Simulation summary

Calculations on TaTi (space group Pm$\bar{3}$m) with PET-MAD-S 1.6 (machine-learned potential) yield an energy relative to the P3m1 phase of -42.50 meV per atom.
Calculations on tetragonal cesium superoxide (+2% biaxial strain in the (001) plane) with SCAN yield a volume of 24 Å^3/atom. Experimentally, unstrained CsO2 (I4/mmm) has a volume of 24.55 Å³/atom (diffraction).
With rev-vdW-DF2, we obtain for CsCl-type SiRu a formation energy per atom of -0.6 eV/atom. When SiRu (phase not stated) is measured, the formation enthalpy is -15.9 kcal/mol, or -0.345 eV/atom (298 K).
With GFN1-xTB (tight binding), we obtain for CaF2-type nickel disilicide (-1.2% biaxial strain in the (001) plane) an E(ε) − E(0) of 0.028 meV per atom and a mean in-plane stress (negative in compression) of 0.149 GPa.
With r²SCAN, we obtain for hexagonal rhenium diboride (at 8 GPa) a relative volume change of -2.153 %.
Calculations on B$_5$P$_3$As$_2$ (space group Imm2) with PBEsol yield a volume of 12 Å^3/atom.
With PET-MAD-S 1.6 (machine-learned potential), we obtain for Cd$_3$SeTe$_2$ (space group P3m1) (remark: without LO-TO splitting) an ω$_{max}$(Γ) of 175 cm⁻¹.
Calculations on Ru$_3$SiGe$_4$ (space group P3m1) (-1.5% biaxial strain in the (0001) plane) with r²SCAN yield an electronic DOS in a window of about ±0.2 eV centered on the Fermi energy of 0.695 states/eV per atom, an E(ε) − E(0) of 4.393 meV per atom and a mean in-plane stress (negative in compression) of -2.466 GPa.
With PBEsol, we obtain for hcp cadmium an electronic DOS in a window of about ±0.2 eV centered on the Fermi energy of 0.216 states/eV per atom, a Hill-averaged shear modulus G$_H$ of 20.48 GPa, an isotropic Young's modulus in the Voigt–Reuss–Hill (VRH) scheme of 54.69 GPa, a c$_{11}$ of 126.1 GPa, a c$_{12}$ of 57.26 GPa and a c$_{13}$ of 38.20 GPa. Experiment gives it a shear modulus of 24.52 GPa (hcp (A3)), a Young's modulus of 55 GPa (hcp, average), a C11 of 114.1 GPa (hcp (Mg type), single crystal), a C12 of 40 GPa (hexagonal, single crystal, 298 K, adiabatic) and a C13 of 40.3 GPa (hcp (Mg type), single crystal).
Calculations on layered perovskite MoSr$_2$O$_4$ (at 4 GPa) with PBEsol yield a volume of 13 Å^3/atom.
With PBEsol, we obtain for Al$_6$N$_3$PAs$_2$ (space group Cm) (-4.5% uniaxial strain along [001]) a volume of 15 Å^3/atom.
Calculations on Hf$_2$MgO$_5$ (space group Cmcm) with r²SCAN yield a lattice parameter a of 3.939 angstrom, a length of lattice vector b of 10.26 angstrom, a c lattice constant of 10.36 angstrom, a mass density of 7.315 g cm⁻³, an average nearest-neighbor distance ⟨d$_{NN}$⟩ of 2.008 angstrom and a minimum distance from Hf to its nearest neighbors of 1.966 angstrom.
With PET-OMAD-S (machine-learned potential), we obtain for Cd2SeTe (space group P3m1) a volume of 31 Å^3/atom.
Calculations on InSc$_4$Y$_2$N$_7$ (space group Cm) (-1.5% uniaxial strain along [100]) with LDA yield a volume of 12 Å^3/atom.
With Stillinger-Weber (force field), we obtain for trigonal Cd3SSeTe (space group P3m1) (-2% (11-20) biaxial strain) an E(ε) − E(0) of 7.270 meV per atom and a mean in-plane stress (negative in compression) of -2.088 GPa.
Calculations on ordered WSe$_{0.75}$Te$_{1.25}$ (space group P3m1) (-0.8% biaxial strain in the (0001) plane) with PBE (remark: doubtful) yield a directional harmonic mean hole mass ⟨1/m$_h$*⟩⁻¹ of 1.654 m₀.
Calculations on PbGe5C6 (space group P3m1) with PET-MAD-S 1.6 (machine-learned potential) yield a formation energy per atom of 0.6 eV/atom.
Calculations on Sr$_3$RbAsSe$_2$ (space group P4/mmm) with vdW-DF-cx yield a volume of 36 Å^3/atom.
With r²SCAN, we obtain for LuO2 (space group P4/nmm) an electronic DOS in a window of about ±0.2 eV centered on the Fermi energy of 0.310 states/eV per atom.
With PBEsol, we obtain for ordered SrHf$_{0.5}$Zr$_{0.5}$O$_3$ (space group P4/mmm) (on the lattice of Ba2HfZrO6) an average nearest-neighbor distance ⟨d$_{NN}$⟩ of 2.248 angstrom and an average of the 12 shortest interatomic distances from the Sr site of 2.945 angstrom.
With HSE06@PBE, we obtain for ordered GaSe$_{0.5}$S$_{0.5}$ (space group P3m1) (-3% biaxial strain in the (0001) plane) a calculated band gap of 2.2 eV.
With PBE+D3(BJ), we obtain for ordered Si$_{0.25}$Ge$_{0.75}$O$_2$ (space group Immm) (+1.5% biaxial strain in the (001) plane) a volume of 10 Å^3/atom.
Calculations on an ultrathin sheet of BiSbSe$_2$Te with PBE+D3(BJ) yield a VBM depth below vacuum of 5.6 eV.
Calculations on ordered MgIn$_{0.5}$Al$_{1.5}$O$_4$ (space group Cm) with PBEsol yield a directional harmonic mean hole mass ⟨1/m$_h$*⟩⁻¹ of 3.594 m₀.
With PBEsol, we obtain for Nb6WC2N5 (space group P3m1) an electronic DOS in a window of about ±0.4 eV centered on the Fermi energy of 0.291 states/eV per atom.
With PBEsol, we obtain for ordered Cd$_{0.5}$Zn$_{0.5}$S (space group P3m1) a lattice parameter a of 3.932 angstrom, a c lattice constant of 19.56 angstrom, a mass density of 4.602 g cm⁻³, an average nearest-neighbor distance ⟨d$_{NN}$⟩ of 2.381 angstrom, a minimum distance from Zn to its nearest neighbors of 2.314 angstrom and a longest Zn bond length in the first coordination shell of 2.377 angstrom.
Calculations on InLi$_2$La (space group Fm$\bar{3}$m) (at 0.5 GPa) with PET-OMat-S (machine-learned potential) yield a lowest Γ-point phonon frequency excluding acoustic modes (imaginary reported as negative) of 95.59 cm⁻¹.
With r²SCAN+rVV10, we obtain for TaZrCN (space group R3m) (+4.5% biaxial strain in the (0001) plane) a volume of 12 Å^3/atom.
Calculations on ScAlO$_3$ (scandium aluminate) (space group C2/m) with mBJ yield a calculated lowest direct band-gap energy E$_{dir}$ of 5.248 eV.
Calculations on GeSiO4 (space group I-4) with MS2 (remark: doubtful) yield a directional harmonic mean hole mass ⟨1/m$_h$*⟩⁻¹ of 5.902 m₀.
Calculations on TiSiO$_4$ (titanium orthosilicate) (space group P$\bar{3}$m1) with MACE-MPA-0 (machine-learned potential) yield an incompressibility of 110 GPa.
With SCAN, we obtain for Si (silicon) a volume of 20 Å^3/atom. When it is measured, the volume is 20.02 Å³/atom (diffraction).